Experimentally, unstrained AlSb (F-43m) has a smallest direct gap of 2.3 eV. r2SCAN meta-GGA gives aluminum antimonide (AlSb) (applied [110]–[001] shear of +2.25%) a computed smallest valence-to-conduction band gap at the same k-point of 1.917 eV.
HSE06 hybrid DFT gives ZnHg3S2Te2 [No. 38] a computed E_gap of 0.36 eV.
r2SCAN meta-GGA predicts that intermetallic PtZn2Al [No. 123] has a volume of 14.2 Å^3/atom.
rVV10 gives Sc2AsPS8 [No. 1] a CBM effective mass of 0.84 m_e.
PET-OMat-S (machine-learned potential) gives intermetallic LiZrIrSn [No. 216] (remark: without LO-TO splitting) an ω_max(Γ) of 364 cm⁻¹.
DFT (PBEsol) gives magnesium zinc oxide (Mg5ZnO6) [No. 157] a frequency of the highest optical mode at Γ in the computed cell of 553.4 cm⁻¹ and a formation energy referenced to the P63mc phases of ZnO and MgO of -3.562 meV per atom.
DFT (PBEsol) gives AlInPSb [No. 26] a computed smallest valence-to-conduction band gap at the same k-point of 0.440 eV.
HSE06 hybrid DFT predicts that Ti3GaC [Cmcm] (-2.4% uniaxial strain along [001]) has a computed E_gap of 0.00 eV.